Simulation summary

rhombohedral CdAlSbTe (space group R3m) | r²SCAN | static dielectric constant 11.4
hexagonal gadolinium indate, temperature: 300, mass of: In, mass: 27.0 | Boltzmann equation in r2SCAN, with In's mass set to 27 (remark: without scattering by spins) | lattice thermal conductivity along b at 300 K by the Boltzmann equation in r2SCAN, with one element's mass changed 11.96 W/(m K) | lattice thermal conductivity along c at 300 K by the Boltzmann equation in r2SCAN, with one element's mass changed 11.72 W/(m K)
rhombohedral Ta₅W₂ (space group R3̄m) | r²SCAN | ratio of the second-greatest to the greatest of the three principal plasma energies 1 | share of sunlight that a flat surface absorbs 35 % | transmittance of daylight through a film 10 nm thick 26 % | plasmonic quality −ε1/ε2 at 633 nm 0.00 | reflectance at 633 nm 49 % | contrast of the reflectance between polarisations at 633 nm 2 points
orthorhombic AgTaWO₆ (space group Ima2) | HSE06 | calculated least direct gap 4.22 eV | calculated band gap with spin-orbit coupling 3.81 eV
orthorhombic Ta₃WTe₂S₆ (space group Imm2) | r²SCAN | width of the hyperbolic range of photon energy 0.41 eV | chroma C* 3 | lightness L* 64 | redness a* -2 | yellowness b* -2 | least plasma energy over polarisations 0.57 eV
orthorhombic iron orthosilicate (Fe₂SiO₄) (space group Pnma) | r2SCANh | calculated band gap 2.00 eV
Ga2CrTe4 (space group P-3m1) | r²SCAN | volume 30.4 Å³ per atom
chalcopyrite CuGaTe2 (space group I-42d) | r²SCAN | lattice thermal conductivity along a at 300 K by the Boltzmann equation in r2SCAN 11.84 W/(m K) | lattice thermal conductivity along b at 300 K by the Boltzmann equation in r2SCAN 11.84 W/(m K) | lattice thermal conductivity along c at 300 K by the Boltzmann equation in r2SCAN 11.81 W/(m K) | free path beyond which half of the heat is carried at 300 K by the Boltzmann equation in r2SCAN 173.5 nm | mean lattice thermal conductivity with one isotope of each element at 300 K by the Boltzmann equation in r2SCAN 12.08 W/(m K) | share of the heat-carrying phonons' scattering that is by four-phonon collisions at 300 K by the Boltzmann equation in r2SCAN 15.0 %; vs experiment: thermal conductivity = 5.5 W/(m K) (polycrystal, 97% dense, 300 K, absolute steady-state method), thermal conductivity = 7.4 W/(m K) (300 K)
Nd2NiMnO6 (space group P21/c) | r2SCAN+U | share of the positive part of the expansion at 300 K that modes with a negative Grüneisen parameter cancel, by r2SCAN+U 0.00 % | mean linear thermal expansion at 300 K in the full quasi-harmonic approximation by r2SCAN+U 7.0 10⁻⁶/K | thermoelastic relaxation strength at 300 K by r2SCAN+U 7.46 parts per thousand
tetragonal Ru₃Si (space group P4/mmm) | r2SCAN, from the Fermi surface | mean plasma frequency 5.86 eV
Y2N (space group P-3m1) | vdW-DF-cx | density 5.15 g/cm³ | energy above competing phases 95 meV/atom | states at Fermi level 1.16 per eV per atom
AuCu3-type YbPd₃ | r²SCAN | formation energy -0.73 eV per atom
La4GeSbTe2 (space group P2/m) | r2SCAN, from the optical spectrum | plasma energy of the free electrons 3.00 eV
B2 TiZn (space group Pm-3m) | r2SCAN, with independent particles | film's extinction coefficient k at 193 nm 1.56 | film's refractive index n at 193 nm 2.65
Cu5O2(AsO4)2 (space group P-1) | HSE06, on the structure from r2SCAN+U | electronic permittivity 3.91
CaZn2N2 (space group P-3m1) | ensemble Monte Carlo (on r2SCAN's valleys corrected by HSE06) | mean velocity of electrons over their first 50 nm at 100 kV/cm 2.07 10⁷ cm/s | drift velocity of electrons at 100 kV/cm 2.30 10⁷ cm/s